crystal  symmetry  system  measured  functional  remark  result
GaVC2  P63mc  (10-10) surface, 11.4 Å film  -  optB88-vdW  doubtful: it includes the strain energy of another functional's geometry  surface formation energy 1.87 J/m²
AuCu3-type LaBi<sub>3</sub>  -  -  -  PBE  -  mean density of states in a window of roughly ±0.2 eV centred on E<sub>F</sub> 0.585 states/eV per atom; Fermi-surface average of v<sub>F</sub> 7.847 10⁵ m/s
Sb<sub>2</sub>Cl<sub>3</sub>I<sub>3</sub>  P31m, no. 157  isolated sheet, thickness 1 layer  -  PBE+D3(BJ)  doubtful  ionisation energy 6.94 eV
HfTaSi4  Pmma  -  -  PET-OMat-S (machine-learned potential)  -  enthalpy of formation -0.42 eV/atom
Ti<sub>3</sub>O<sub>5</sub>  Cmcm, no. 63  (0 0 1) surface plane, t<sub>film</sub> = 5.0 Å  -  PBEsol  -  mean nearest-neighbor separation 1.850 angstrom; distance between the top and bottom atomic planes of the slab 3.104 angstrom; shortest interatomic contact 1.783 angstrom
YScAl2N4  R-3m  -  -  PBE  -  theoretical widest gap in the density of states around E<sub>F</sub> 0.529 eV; theoretical energy separation between the highest filled and lowest empty states 0.529 eV
Ag  -  (0 0 1) surface plane, t<sub>film</sub> = 12.4 Å  work function 4.64 eV (fcc, single crystal, (001) face)  BLYP  -  E<sub>vac</sub> − E<sub>F</sub> 3.82 eV
C14 Mg<sub>2</sub>Y  P6<sub>3</sub>/mmc, no. 194  -  formation enthalpy -42.61 kJ/mol (calorimetry)  PBE  doubtful: it includes the strain energy of another functional's geometry  enthalpy of formation -0.10 eV/atom
TiRe  Cmmm, no. 65  -  -  PBEsol  -  mean density of states in a window of roughly ±0.2 eV centred on E<sub>F</sub> 0.994 states/eV per atom; Fermi-surface average of v<sub>F</sub> 4.474 10⁵ m/s
CoCu  P-6m2, no. 187  (11-20) surface plane, t<sub>film</sub> = 7.4 Å  -  RPBE  doubtful: it includes the strain energy of another functional's geometry  surface formation energy 2.18 J/m²
Pb<sub>5</sub>S<sub>4</sub>Se  R-3m, no. 166  (11-20) surface plane, t<sub>film</sub> = 8.4 Å  -  PBEsol  -  theoretical smallest valence-to-conduction band gap at the same k-point 1.258 eV
A15 Zr3Sn  Pm-3n  Sb substituting for Sn, 1 in 8  -  r2SCAN  -  mean density of states in a window of roughly ±0.4 eV centred on E<sub>F</sub> 1.227 states/eV per atom
Ca<sub>3</sub>SnTe<sub>4</sub>  Pm-3m, no. 221  -  -  LDA  -  bulk modulus B 46 GPa
ScMnAu<sub>4</sub>  C2/m, no. 12  (0 1 0) surface plane, t<sub>film</sub> = 7.2 Å  -  LDA  -  E<sub>vac</sub> − E<sub>F</sub> 4.30 eV
antifluorite Ir<sub>2</sub>P  -  (1 1 1) surface plane, t<sub>film</sub> = 16.1 Å  -  LDA  doubtful  mean density of states in a window of roughly ±0.2 eV centred on E<sub>F</sub> 0.367 states/eV per atom
InGaZnO<sub>4</sub>  R3m, no. 160  (11-20) surface plane, t<sub>film</sub> = 8.3 Å  -  PBEsol  -  ionisation energy 6.11 eV